Compound, Space group, System, expt., Theory, Remark, Result
Li2BaSe2, P-3m1, -, -, r²SCAN, -, theoretical density 4.00 g cm⁻³; decomposition energy (negative if stable) 37 meV per atom; cohesive energy (E_coh) 3.83 eV/atom
B27 FeB, -, -, Young's modulus 343 GPa (298 K), r²SCAN, -, shear elastic modulus 165 GPa; modulus of elasticity 401 GPa
Gd2Mo3O12, C2/c, -, "volume 13.74 Å³/atom (300 K, diffraction)", r²SCAN+U, -, mean atomic volume 13.8 Å^3/atom
Ag₂CdSiTe₄, I-42m, -, -, r²SCAN+rVV10, -, B_0 48 GPa
Tb₃CoNi, C2/m, -, -, r²SCAN, 4f levels left out, theoretical E_g 0.00 eV
Hg2CdS3, Cmc21, -, -, r²SCAN+rVV10, -, formation energy from the elements -0.39 eV/atom
AgTaF₆, R-3, (2-1-16) face, -, r²SCAN+rVV10, perhaps lowered by a distortion, surface energy γ 0.28 J/m2
La3Au3Bi4, I-43d, -, -, r²SCAN, -, net spin moment 0.00 Bohr magnetons per atom
BaGdZn₂Ge₂, P-3m1, (10-12) face, -, r²SCAN, -, surface energy γ 0.88 J/m2
NiTiTeO6, P-31c, -, -, r²SCAN+U, -, theoretical density 5.56 g cm⁻³; decomposition energy (negative if stable) 56 meV per atom
Bi2FeO6, P321, -, -, r²SCAN+U, -, net moment per magnetic atom from an unconstrained noncollinear calculation 4.49 μB
Fe₁₃Si₂, P-1, -, -, r²SCAN, not an altermagnet, current spin polarization P (maximized over direction) 0.00 %; maximum altermagnetic splitting ΔE_max 0.00 eV; average altermagnetic spin splitting 0.000 eV
grattarolaite (Fe3O3(PO4)), R3m, -, -, r²SCAN+U, -, net spin moment 0.00 Bohr magnetons per atom
Sr2CdAs2, Cmc21, (011) surface, -, r²SCAN+rVV10, -, surface energy γ 0.85 J/m2
Ni2TiIn, Fm-3m, -, -, revTPSS, -, net spin moment 0.00 Bohr magnetons per atom
Sc₄FeAl₃, P4/mmm, -, -, r²SCAN, -, theoretical density 3.54 g cm⁻³; decomposition energy (negative if stable) 36 meV per atom; cohesive energy (E_coh) 4.31 eV/atom; DOS at E_F 0.57 per eV per atom
CdAlSbTe, R3m, -, -, r²SCAN, -, formation energy from the elements -0.40 eV/atom
Zn₄MnTe₄Se, I-4, -, -, r²SCAN, -, theoretical density 5.39 g cm⁻³; decomposition energy (negative if stable) 34 meV per atom; cohesive energy (E_coh) 2.68 eV/atom
Zn₂Sn₂As₃P, C2, -, -, r²SCAN+rVV10, -, shear elastic modulus 38 GPa; modulus of elasticity 95 GPa
Sr₃MgSb₂O₉, P-3m1, -, -, r²SCAN, -, theoretical density 5.87 g cm⁻³; decomposition energy (negative if stable) -16 meV per atom; cohesive energy (E_coh) 5.05 eV/atom
CsCl-type ScCd, -, -, -, derived from the RPA on the volume (on r²SCAN's orbitals), -, density (RPA) 6.08 g cm⁻³
AuSc₃O₆, P-1, -, -, r²SCAN, -, mean atomic volume 11.5 Å^3/atom
Cs₃Ag₃Sb₂, R-3m, -, -, r²SCAN+rVV10, -, shear elastic modulus 7.8 GPa; modulus of elasticity 20.6 GPa
Ag₃SbO₄, C222₁, -, -, r²SCAN+rVV10, -, formation energy from the elements -0.81 eV/atom
CuAu₂VTe₄, P-42m, -, -, HSE06 with spin-orbit coupling, -, "HSE06 band gap including spin–orbit coupling 0.68 eV; E_inv (HSE06, negative for inverted bands) 1.06 eV"
LiCuS₂, Cccm, -, -, r²SCAN, -, formation energy from the elements -0.54 eV/atom
Ti₃TaAl₂C₂, P3m1, -, -, r²SCAN, -, net spin moment 0.00 Bohr magnetons per atom
V₃Cr₂Ga, P-3m1, "(0001) face, spin polarisation off", -, PBEsol, -, work function Φ 4.46 eV
orthorhombic W₂C, -, compare: mixture, "band gap 0 eV (orthorhombic, metallic, no gap)", PBEsol, -, DFT energy gap at the PBEsol level 0.00 eV
Zr2TiC2, C2/m, -, -, r²SCAN, -, mean atomic volume 14.6 Å^3/atom
Mn(NO₃)₂, Pa-3, -, -, r²SCAN+U, -, B_0 34 GPa
Cs₂S₃, Cmc2₁, -, density 3.47 g/cm³, r²SCAN, -, theoretical density 3.42 g cm⁻³; decomposition energy (negative if stable) -32 meV per atom; cohesive energy (E_coh) 3.03 eV/atom